Formula, Space group, System, experimental value, Method, Remark, Result
Br2 Ca1 I2 Rb2, "I4/mmm, #139", -, -, HSE06, -, calculated smallest valence-to-conduction band gap at the same k-point 4.979 eV
C1 O2, "P4_2/mnm, #136", at 4 GPa, -, r²SCAN-L, -, calculated electronic band gap 6.9 eV
C5 Nb2 Si2 Zr1, "P3m1, #156", P3m1 order with 30% unlike pairs, -, PBEsol, -, DOS near E_F (about ±0.4 eV) 0.313 states/eV per atom; ΔE relative to the P3m1 ordered structure (20% unlike pairs) 22.34 meV/atom
Hf1 Se10 Sn4, "P-3m1, #164", -, -, SevenNet-l3i5+D3(BJ) (machine-learned potential), -, mean atomic volume 26 A^3/atom
Cl2 Hf1, "Fmm2, #42", -, -, HSE06+D3, -, mean atomic volume 21 A^3/atom
Hf2 Ni3 Y2, "R-3m, #166", -, -, PBEsol, -, mean atomic volume 19 A^3/atom
La1 Rb2 S1 Sb1 Te3, "Pm, #6", -, -, PET-OMat-S+D3(BJ) (machine-learned potential), -, lowest optical-branch frequency at the BZ center (negative for an imaginary mode) 35.28 cm^-1
Ag8 Hf1 Zr1, "C2/m, #12", -, -, PBEsol, -, DOS near E_F (about ±0.2 eV) 0.425 states/eV per atom; Voigt–Reuss–Hill shear modulus 36.49 GPa; VRH Young's modulus 99.56 GPa; Poisson's ratio (Voigt–Reuss–Hill average) 0.364; aggregate compressional wave velocity V_P 3.983 km s⁻¹; polycrystalline transverse sound velocity 1.840 km s⁻¹
Fe3 Mn2 Ni3 Pt4, "P2/m, #10", -, -, PET-OMat-S (machine-learned potential), not the ground state, ΔE_f -0.2 eV atom⁻¹
In4 Mn1 Pd5, "P4/mmm, #123", -, -, SevenNet-l3i5 (machine-learned potential), not the ground state, mean atomic volume 18 A^3/atom
Ge2 Se1 Te1, "Pmn2_1, #31", -, -, LDA, -, calculated smallest valence-to-conduction band gap at the same k-point 0.583 eV
Lu2 Pd6 Sc3 Y1, "Immm, #71", -0.5% uniaxial strain along [001], -, r²SCAN, -, a-axis length 4.783 Å; lattice parameter b 6.745 Å; length of lattice vector c 14.25 Å; crystallographic density D_x 8.758 g/cm³; mean nearest-neighbor separation 2.881 Å; minimum first-shell distance around Y 2.950 Å
Ag2 Al6 Mo1 Ni1, "Amm2, #38", at 9 GPa, -, r²SCAN, -, distance from nickel to the furthest atom in its first coordination sphere 2.751 Å; relative volume change -6.038 %
Al6 Ni3 Pt2 Ti1, "Amm2, #38", -, -, PET-OMat-S (machine-learned potential), -, mean atomic volume 14 A^3/atom
C6H4BCl3N2Se, C2/m, at 4.5 GPa, -, PET-OMAD-S+D3(BJ) (machine-learned potential), without LO-TO splitting, highest optical phonon frequency at Γ 3202 cm^-1
Mg4S2I3Br, Cm, -, -, HSE06+D3(BJ), -, incompressibility 32 GPa
Mg1 S3 Te1 Zn3, "R3m, #160", -, -, PBEsol, -, ΔE_f -0.7 eV atom⁻¹
C1 I1 N1, "Pmmn, #59", at 1.5 GPa, "C1 I1 N1 (R3m) at ambient pressure: highest zone-centre phonon 2172 cm⁻¹ (78 K, Raman)", PBEsol+D3(BJ), without LO-TO splitting, highest optical phonon frequency at Γ 2150 cm^-1
Ca4 Cd1 Ni4, "C2/m, #12", on the lattice of Ca4Ni4Ga, -, PBEsol, -, DOS near E_F (about ±0.2 eV) 0.494 states/eV per atom
C10H4I2N4S4, P21/c, -, -, LDA, -, m_e* 1.33 m0
Ag1 Bi1 Te2, "R-3m, #166", started as R-3m, Ag1 Bi1 Te2 (P-3m1): volume 29.89 Å³/atom (diffraction), PBEsol, -, mean atomic volume 28 A^3/atom
Mn1 Pd4 Pt1, "C2/m, #12", -, -, mTASK, -, magnetization M 0.0 μB per atom
O1 V2, "P-3m1, #164", -, -, HSE06, -, DOS near E_F (about ±0.2 eV) 0.384 states/eV per atom; ⟨v_F⟩ 4.491 10⁵ m/s
Co1 Ge1, "P6_3/mmc, #194", started as wurtzite, -, MS-PBEl, doubtful: it includes the strain energy of another functional's geometry, ΔE_f 0.3 eV atom⁻¹
Pd1 Pt1 Si1, "P4/nmm, #129", -, -, RPA@r²SCAN, -, ΔE_f -0.6 eV atom⁻¹
Cu1 Pt4 Ti1, "F-43m, #216", -, -, PBEsol, -, DOS near E_F (about ±0.2 eV) 0.566 states/eV per atom; Voigt–Reuss–Hill shear modulus 87.27 GPa; VRH Young's modulus 231.3 GPa; elastic constant C11 298.1 GPa; elastic constant C12 182.2 GPa; elastic constant C44 114.8 GPa
Mo1 O4 Sr1, "I4_1/amd, #141", -, -, HSE06, -, calculated smallest valence-to-conduction band gap at the same k-point 5.549 eV
SbSeI, P63mc, -, -, QSGW, -, calculated smallest valence-to-conduction band gap at the same k-point 2.092 eV
Pd1 Se2, "P2_1/c, #14", "-3% biaxial strain in the (010) plane, other dimensions held", -, optB88-vdW, -, strain-induced change in total energy 15.48 meV/atom; mean biaxial stress (tension positive) -3.842 GPa
Ga3 Np1, "P4/mmm, #123", -, -, PET-OMat-S (machine-learned potential), not the ground state, mean atomic volume 19 A^3/atom
O6 Si2 Sn1, "C222, #21", +2.4% biaxial strain in the (001) plane, -, r²SCAN, doubtful, hole eff. mass (directional harmonic avg.) 2.970 m0
C4H5NO4S, P-1, +2% biaxial strain in the (100) plane, "unstrained C4H5NO4S (P-1): volume 10.29 Å³/atom (150 K, diffraction)", r²SCAN+D3(BJ), -, mean atomic volume 10 A^3/atom